Crystal & Symmetry & Case & Functional & Result & experimental value \\
\hline
AgCl2Li & R3m & (11-20)-oriented surface, thickness t = 6.0 Å & vdW-DF-cx & surface energy γ 0.28 J/m^2 & - \\
CuNi2Ru2 & C2/m & (001)-oriented surface, thickness t = 10.8 Å & PBEsol & surface energy γ 3.52 J/m^2 & - \\
YScN2 & C2/m & - & PBEsol & cell parameter a 10.95 Å; lattice parameter b 3.305 Å; unit-cell edge length c 5.740 Å; lattice parameter β (conventional cell) 100.1 deg & - \\
wurtzite OZn & - & (10-10)-oriented surface, thickness t = 5.7 Å & PBE+D3 & ionization potential (IP) 5.86 eV & ionisation energy 8 eV ((10-10) face) \\